Calculated properties

With PBE+D3(BJ), we obtain for a substitutional bismuth impurity at the sulfur site in trigonal ordered WS<sub>0.5</sub>Se<sub>1.5</sub> (space group P3m1) (on 1 of 4 sublattice sites) a lattice constant a of 3.263 Å, a lattice constant c of 12.98 Å, a mean distance from the doped site to its 3 nearest neighbours of 2.858 Å and a change in volume per atom of 3.841 %. With r2SCAN meta-GGA, we obtain for tetragonal Pt<sub>2</sub>CuAl intermetallic (space group P4/mmm) a lattice constant a of 3.970 Å and a lattice constant c of 3.493 Å. With GGA-PBEsol, we obtain for SrAl2Si2 (space group P-3m1) a lattice constant a of 4.178 Å, a lattice constant c of 7.327 Å, a density of 2.965 g/cm³, a mean distance to the nearest neighbour of 2.644 Å and a shortest distance between two atoms of 2.521 Å. Experimentally, it has a = 4.19, c = 7.429 Å (trigonal CaAl2Si2-type, powder XRD). With GGA-PBE, we obtain for CsCl-type CsBr (space group Pm-3m) a lattice constant a of 4.392 Å, a density of 4.171 g/cm³, a mean distance to the nearest neighbour of 3.804 Å and a mean distance from Cs to its 8 nearest neighbours of 3.804 Å. In experiments on CsBr (Pm-3m), a = 4.286 Å (CsCl type, 298 K) and the density is 4.44 g/cm³ (CsCl type, 293 K). Calculations on orthorhombic ordered Hf<sub>0.5</sub>Ti<sub>0.5</sub>Si (space group Pmc2<sub>1</sub>) with GGA-PBE yield a lattice constant a of 3.720 Å, a lattice constant b of 5.144 Å, a lattice constant c of 6.749 Å, a density of 7.265 g/cm³, a mean distance to the nearest neighbour of 2.539 Å and a shortest distance between two atoms of 2.434 Å. With GGA-PBEsol, we obtain for orthorhombic CrTaO<sub>4</sub> (chromium tantalum oxide) (space group Cmmm) a lattice constant a of 6.452 Å, a lattice constant b of 6.557 Å and a lattice constant c of 3.040 Å. With DFT-LDA, we obtain for a substitutional calcium impurity at the scandium site in rhombohedral ScIn<sub>3</sub>O<sub>6</sub> (scandium indium oxide) (space group R3) (on 1 of 4 sublattice sites) a lattice constant a of 5.444 Å, a lattice constant c of 14.43 Å, a mean distance from the doped site to its 6 nearest neighbours of 2.273 Å and a change in volume per atom of 1.465 %. Calculations on tetragonal GeSi<sub>2</sub>N<sub>4</sub> (space group I-42d) with GGA-PBE yield a lattice constant a of 6.587 Å and a lattice constant c of 6.683 Å. Calculations on a substitutional cadmium impurity at the scandium site (12-fold site) in monoclinic ScBAs<sub>2</sub> (space group Cm) (on 1 of 9 sublattice sites) with GGA-PBE yield a lattice constant a of 15.55 Å, a lattice constant b of 3.424 Å, a lattice constant c of 8.341 Å, a mean distance from the doped site to its 12 nearest neighbours of 3.084 Å and a change in volume per atom of 1.559 %. Calculations on monoclinic Ga<sub>2</sub>AlN<sub>3</sub> (gallium aluminum nitride) (space group Cm) with GGA-PBE yield a lattice constant a of 11.73 Å, a lattice constant b of 3.188 Å, a lattice constant c of 7.565 Å and a β of the conventional cell of 105.1 °. Calculations on monoclinic SnC<sub>3</sub>O<sub>8</sub> (space group C2) with GGA-PBEsol yield a lattice constant a of 5.861 Å, a lattice constant b of 5.919 Å and a lattice constant c of 6.527 Å. With PBE+D3(BJ), we obtain for trigonal TiSnSe<sub>4</sub> (titanium tin selenide) (space group P3m1) a lattice constant a of 7.353 Å and a lattice constant c of 11.98 Å.